{"compound": "alpha-KHF2", "space_group": "I4/mcm", "method": "DFT-LDA", "E_form [eV per atom]": -2.52, "experiment": "formation enthalpy -219.98 kcal/mol (298 K)"}
{"compound": "α-BeBr2", "method": "vdW-DF-cx", "volume [Å3/atom]": 27.0, "experiment": "volume 26.77 Å³/atom (diffraction)"}
{"compound": "L12 Fe3Pt", "method": "RPBE", "volume [Å3/atom]": 13.4, "experiment": "volume 14.49 Å³/atom (diffraction)"}
{"compound": "Li2Pd3B", "space_group": "P4332", "method": "rev-vdW-DF2", "E_form [eV per atom]": -0.45}
{"compound": "antifluorite Mg2Pb", "method": "r²SCAN+D4", "isotropic shear modulus [GPa]": 33.6, "isotropic modulus of elasticity E [GPa]": 80.1, "polycrystalline Poisson's ratio ν": 0.191, "C11 [GPa]": 81.6, "C12 [GPa]": 24.1, "C13 [GPa]": 24.1, "experiment": "shear modulus 28.3 GPa, Young's modulus 68.2 GPa, Poisson's ratio 0.21, C11 71.7 GPa, C12 22.1 GPa"}
{"compound": "B2 PdAl", "space_group": "Pm-3m", "method": "r²SCAN0", "E_form [eV per atom]": -1.07, "experiment": "PdAl (phase not stated): formation enthalpy -180 kJ/mol"}
{"compound": "rock-salt NaF", "method": "vdW-DF3-opt2", "cell length a [Å]": 4.628, "experiment": "a = 4.62 Å (298 K)"}
{"compound": "scheelite CaWO4", "method": "BEEF-vdW", "incompressibility [GPa]": 68, "experiment": "bulk modulus 78 GPa"}
{"compound": "kesterite Cu2ZnGeS4", "space_group": "I-4", "method": "B3LYP", "cell length a [Å]": 5.446, "unit-cell edge length c [Å]": 10.713, "experiment": "a = 5.342, c = 10.51 Å (X-ray diffraction)"}
{"compound": "cubic CsSnCl3", "space_group": "Pm-3m", "method": "r²SCANh", "cell length a [Å]": 5.565, "experiment": "a = 5.504 Å (diffraction)"}
{"compound": "trigonal Mg3Sb2", "method": "revPBE", "cell length a [Å]": 4.633, "unit-cell edge length c [Å]": 7.320, "experiment": "a = 4.562, c = 7.229 Å (trigonal, CaAl2Si2-type, 299.45 K, synchrotron powder XRD)"}
{"compound": "L21 Ru2TiGe", "method": "vdW-DF3-opt2", "cell length a [Å]": 6.043, "experiment": "a = 6.034 Å (polycrystal, 300 K, powder X-ray diffraction)"}
{"compound": "HgF", "space_group": "I4/mmm", "method": "hybrid DFT (HSE06)", "cell length a [Å]": 3.838, "unit-cell edge length c [Å]": 10.861, "experiment": "a = 3.67, c = 10.9 Å (D3_1 type)"}
{"compound": "GdFeO3", "space_group": "Pnma", "method": "rVV10", "theoretical band gap [eV]": 0.50, "experiment": "band gap 2.21 eV (powder, UV-vis absorption)"}
{"compound": "zinc-blende InSb", "method": "AM05", "volume [Å3/atom]": 34.9, "experiment": "volume 34.12 Å³/atom (diffraction)"}
{"compound": "V2AlC MAX phase", "space_group": "P63/mmc", "method": "r²SCAN+rVV10", "isotropic shear modulus [GPa]": 140, "isotropic modulus of elasticity E [GPa]": 338, "polycrystalline Poisson's ratio ν": 0.203, "C11 [GPa]": 359, "C12 [GPa]": 90.8, "C13 [GPa]": 113, "experiment": "shear modulus 116 GPa (polycrystal, ultrasonic speeds of sound), Young's modulus 283 GPa (211 MAX phase), Poisson's ratio 0.2 (211 MAX phase)"}
{"compound": "orthorhombic Ru2Si3", "method": "PET-OMat (a learned potential that was trained on PBE), at its own relaxed structure and not DFT's", "E_form [eV per atom]": -0.58}
{"compound": "iseite (Mn2Mo3O8)", "method": "HSEsol", "Mn spin moment [Bohr magnetons]": 4.15, "Mo spin moment [Bohr magnetons]": 0.00, "experiment": "ordered moment 4.3 μB (for Mn, 4.2 K, neutron powder diffraction)"}
{"compound": "fcc Ir", "space_group": "Fm-3m", "method": "HSE06+D3", "net magnetization [μB per atom]": 0.00}
{"compound": "rock-salt SrO", "system": "r2SCAN-optimized structure", "method": "RPA", "cohesion energy [eV per atom]": 5.03, "experiment": "cohesive energy 5.19 eV per atom"}
{"compound": "Ba2BiInSe5", "space_group": "Cmc2_1", "method": "DFT-LDA", "cell length a [Å]": 4.262, "cell parameter along the b axis [Å]": 18.722, "unit-cell edge length c [Å]": 12.895, "experiment": "a = 4.328, b = 19.117, c = 13.181 Å (293 K, diffraction, on the paper's own axes)"}
{"compound": "TbN", "space_group": "Fm-3m", "method": "r²SCAN0", "E_form [eV per atom]": -1.95, "experiment": "formation enthalpy -332 kJ/mol, or -1.72 eV/atom (rock salt)"}
{"compound": "orthorhombic YFeO3", "space_group": "Pnma", "method": "revPBE", "remark": "the highest of several in any direction", "LO(Γ) frequency [cm⁻¹]": 544}
{"compound": "Tl2SnS3", "space_group": "C2/m", "system": "lattice parameters and atomic positions from r2SCAN+rVV10", "method": "PBE0", "theoretical minimum direct band gap [eV]": 2.12, "experiment": "band gap 1.44 eV (monoclinic)"}
{"compound": "rutile ZnF2", "space_group": "P4_2/mnm", "method": "DFT (PBEsol)", "remark": "of the electrons alone, at long wavelengths", "index of refraction": 1.62, "birefringence": 0.0343, "experiment": "refractive index 1.497 (rutile, single crystal)"}
{"compound": "2H-SnS2", "space_group": "P-3m1", "method": "hybrid DFT (HSE06)", "remark": "of the electrons alone, at long wavelengths", "index of refraction": 2.30, "birefringence": 0.719, "experiment": "refractive index 2.72 (CdI2 type, single crystal, at 2100 nm, in the basal plane, 300 K, reflectivity), size of the birefringence 0.69 (CdI2 type, single crystal, at 690 nm)"}
{"compound": "K3GdF6", "space_group": "P21/c", "method": "PBE+D3", "remark": "the highest polar mode's", "TO(Γ) frequency [cm⁻¹]": 365}
{"compound": "YAuGe", "space_group": "P6_3mc", "method": "r²SCAN+D4", "volume [Å3/atom]": 20.7, "experiment": "volume 20.52 Å³/atom (diffraction)"}
{"compound": "orthorhombic perovskite SmScO3", "method": "DFT (r2SCAN)", "volume [Å3/atom]": 12.7, "experiment": "volume 12.70 Å³/atom (diffraction)"}
{"compound": "orthorhombic LaInO3", "method": "LAK", "cell length a [Å]": 6.002, "cell parameter along the b axis [Å]": 8.348, "unit-cell edge length c [Å]": 5.792, "experiment": "a = 5.938, b = 8.214, c = 5.723 Å (295 K, X-ray diffraction, on the paper's own axes)"}
{"compound": "spinel FeV2O4", "method": "r²SCAN+rVV10", "Fe spin moment [Bohr magnetons]": 3.50, "V spin moment [Bohr magnetons]": 1.62, "experiment": "ordered moment 0.85 μB (spinel, for V)"}
{"compound": "Ag2PdO2", "space_group": "Immm", "method": "DFT (r2SCAN)", "volume [Å3/atom]": 13.6, "experiment": "volume 13.56 Å³/atom (diffraction)"}